First-principles data

r2SCAN meta-GGA run on Ta4V6GeSi (P-3m1), biaxially strained by +2% in the (0001) plane finished: D(E) averaged from about 0.4 eV below to about 0.4 eV above EF = 1.045 states/eV per atom, E(ε) − E(0) = 9.527 meV atom⁻¹, ⟨σ∥⟩ (tension positive) = 4.487 GPa
r2SCAN meta-GGA run on Ta5V3N6 (C2/m) finished: mean atomic volume = 10.9 Å3/atom
PET-OMat-S (machine-learned potential) run on Mg2IrCuO6 (R3) finished: mean atomic volume = 10.6 Å3/atom
DFT (PBEsol) run on NdBiTe (P4/nmm) finished: magnetic moment per atom = 1.03 Bohr magnetons per atom
HSE06 hybrid DFT run on Ti2PtNiGe2 (R3m) (remark: doubtful: it includes the strain energy of another functional's geometry) finished: formation energy = -0.88 eV/atom
r2SCAN meta-GGA run on SrRu2O6 (P-31m), +1.5% biaxial strain in the (11-20) plane, other dimensions held finished: computed band gap = 0.00 eV [lab value: unstrained SrRu2O6 (P-31m): band gap 0.4 eV (single crystal, 10 K, Ru L3 RIXS)]
DFT (PBEsol) run on CdMg5S5Se (P3m1) finished: lowest optical phonon frequency at Γ (imaginary shown as negative) = 32.30 1/cm, average ε∞ = 4.524, static refractive index n(0) averaged over directions = 2.127, double refraction (ne − no) = 0.012
PET-OMat-S (machine-learned potential) run on CrV2WN4 (P-6m2), +3% uniaxial strain along [0001] finished: E(ε) − E(0) = 18.61 meV atom⁻¹, axial stress under uniaxial loading (tensile positive) = 21.75 GPa
PET-MAD-S 1.6 (machine-learned potential) run on WMo2ReS8, two-dimensional structure, +1% uniaxial strain along the shortest lattice vector finished: E(ε) − E(0) = 1.104 meV atom⁻¹, 2D uniaxial stress σ (positive in tension) = 1.160 N/m
r2SCAN meta-GGA run on BaCaMg4Bi4 (Cmme) finished: hole effective mass (harmonic mean over directions) = 0.274 m₀
DFT (PBEsol) run on Y2AuPt3 (P4mm) finished: lowest optical phonon frequency at Γ (imaginary shown as negative) = 36.19 1/cm
HSE06 hybrid DFT run on Sr2HgAsSb (Cmc21) finished: computed min. direct gap = 0.464 eV